compound; space group; system; method; result; measured
TlAl3Te5; Cmcm, orthorhombic; -; HSE06; theoretical band gap 1.48 eV; -
AsF3; Pna21, orthorhombic; -; r²SCAN+D4; "crystal density 3.53 g/cc; E_hull (compound itself excluded from the hull) -103 meV per atom"; -
Mg2Zr2Nb; I4/mmm; -; r2SCAN; atomic volume 22.0 Å3/atom; -
Fe3Cr5S12; P-1; -; r2SCAN; theoretical band gap 0.00 eV; -
MgAuIn; F-43m, cubic; -; r2SCAN; magnetic moment per atom 0.00 Bohr magnetons per atom; -
YB4; P4/mbm, tetragonal; -; PBEsol, at 300 K with vibrations; PBEsol volume at 300 K including vibrational effects 10.08 Å3/atom; volume = 10.16 Å³/atom (diffraction)
Na2Fe2MoO5; P-1, triclinic; -; r²SCAN+U; "crystal density 5.01 g/cc; E_hull (compound itself excluded from the hull) 55 meV per atom"; -
ZrCoSn; P-62m; double counting: fixed, kelvin: 600; PBEsol+DMFT at 600 K with a fixed double counting; DMFT magnetic-ion character of the band-edge states (lesser of the two edge values, 0 if there is no gap or a broad band defines it) 0.0 %; -
KCu2As4; Fddd, orthorhombic; -; r2SCAN; formation energy from the elements -0.22 eV per atom; -
YP2; Pnma, orthorhombic; -; r2SCAN; atomic volume 19.0 Å3/atom; -
KCuSe; R-3c, rhombohedral; -; HSE06; theoretical E_g^dir 3.03 eV; -
NaMnSi2O6; C2/c; -; HSE06; "band gap narrowing due to parallel spin alignment (HSE06) 0.15 eV; FM-state bandgap (HSE06) 2.95 eV"; -
Ta3AlC2; P63/mmc, hexagonal; -; PBE; magnetic moment per atom 0.00 Bohr magnetons per atom; -
NbMoO3Cl5; Cm, monoclinic; -; r²SCAN+rVV10; "crystal density 2.98 g/cc; cohesive energy (E_coh) 4.56 eV per atom"; -
Ag2S; P42/nnm, tetragonal; -; r²SCAN+D4; magnetic moment per atom 0.00 Bohr magnetons per atom; -
LiGdCl4; I41/a, tetragonal; -; PBE; formation energy from the elements -2.15 eV per atom; -
CaMnC; P42/mmc, tetragonal; -; PBE; magnetic moment per atom 0.00 Bohr magnetons per atom; -
SrAc2S4; I-42d, tetragonal; -; DD-r²SCANH with spin-orbit coupling; DD-r²SCANH E_g(min. direct) − E_g(fundamental) 0.00 eV; -
La6OsI10; P-1, triclinic; -; r²SCAN+rVV10; formation energy from the elements -1.52 eV per atom; -
CuGaF6; P21/c, monoclinic; -; PBE; "highest magnetic moment on any atom 0.94 μ_B; μ_0M_s 0.00 T; E(lowest non-FM order) − E(FM) -171 meV per magnetic atom"; -
RbTlAu2S4; P4/mnc; -; HSE06; theoretical band gap 1.61 eV; -
NiVReO7; R3, rhombohedral; -; r²SCAN+U; "crystal density 3.90 g/cc; E_hull (compound itself excluded from the hull) 77 meV per atom"; -
YAu; Cmcm, orthorhombic; -; r2SCAN; atomic volume 23.8 Å3/atom; YAu (Pm-3m): volume = 22.54 Å³/atom (diffraction)
Na2CO2(C2O4); P-1, triclinic; -; PBE0; magnetic moment per atom 0.00 Bohr magnetons per atom; -